Volume: theory against experiment

C4H14CdCl2N2O5S (P21). Calculations give 9.78 Å³/atom with r2SCAN+rVV10. Measurements give 10.19 Å³/atom (293 K, diffraction).

AgMo2O2(PO4)(P2O7) (P21/c). Calculations give 13.18 Å³/atom with r2SCAN+U. In the lab it is 13.10 Å³/atom (diffraction).

L12 ZrIr3 (Pm-3m). Calculations give 15.92 Å³/atom with RPBE, 14.94 Å³/atom with DFT (LDA), 15.47 Å³/atom with DFT-r2SCAN, 15.26 Å³/atom with DFT-HSE06, 15.47 Å³/atom with r2SCAN+SOC, 15.84 Å³/atom with SevenNet-0 (machine-learned potential), 15.23 Å³/atom with DFT-PBEsol and 15.44 Å³/atom with r2SCAN+rVV10. Experiment gives 15.29 Å³/atom (diffraction) and 15.33 Å³/atom (diffraction).

Tb2GeB2O8 (Pbcn). Calculations give 10.48 Å³/atom with DFT-r2SCAN. Experiment gives 10.60 Å³/atom (293 K, diffraction).

libethenite (Cu2(PO4)(OH)). Calculations give 11.11 Å³/atom with DFT-r2SCAN. In the lab it is 11.02 Å³/atom (200 K, diffraction).

TaBO4 (I41/amd). Calculations give 9.06 Å³/atom with DFT-PBE, 9.084 Å³/atom with SevenNet-0 (machine-learned potential), 9.074 Å³/atom with SevenNet-l3i5 (machine-learned potential), 8.843 Å³/atom with DFT-PBEsol, 8.8 Å³/atom with PBE0, 8.838 Å³/atom with PET-MAD-S 1.6 (machine-learned potential), 8.845 Å³/atom with DFT-r2SCAN and 8.8 Å³/atom with DFT-HSE06. Measurements give 8.82 Å³/atom (diffraction).

Tm15S22 (C2/m). Calculations give 22.19 Å³/atom with DFT-r2SCAN. Experiment gives 22.04 Å³/atom (diffraction).

CsNa2Be6(BO3)5 (C2). Calculations give 11.16 Å³/atom with DFT-r2SCAN. In the lab it is 11.24 Å³/atom (293 K, diffraction).

C4H8Cl2O2Sn (P21/c). Calculations give 11.9 Å³/atom with r2SCAN+rVV10. In the lab it is 12.81 Å³/atom (298 K, diffraction).

Al8C3N4 (R-3m). Calculations give 11.04 Å³/atom with DFT-PBEsol, 11.22 Å³/atom with DFT-PBE, 11.36 Å³/atom with MACE-MPA-0 (machine-learned potential), 10.97 Å³/atom with DFT-HSE06, 11 Å³/atom with DFT-r2SCAN and 10.96 Å³/atom with r2SCAN+rVV10. In the lab it is 10.93 Å³/atom (diffraction).

C12H12CdCl2N2O2 (P-1). Calculations give 9.57 Å³/atom with r2SCAN+rVV10. Measurements give 10.04 Å³/atom (297 K, diffraction).

AgP2 (P21/c). Calculations give 18.98 Å³/atom with PET-MAD-S 1.6 (machine-learned potential), 18.26 Å³/atom with DFT-PBEsol, 18.95 Å³/atom with DFT-r2SCAN, 19.19 Å³/atom with PET-OMat-S (machine-learned potential), 17.91 Å³/atom with MACE-MPA-0+D3(BJ) (machine-learned potential), 19.03 Å³/atom with DFT-HSE06, 18.65 Å³/atom with r2SCAN+rVV10 and 19.29 Å³/atom with DFT-PBE. Measurements give 18.76 Å³/atom (diffraction).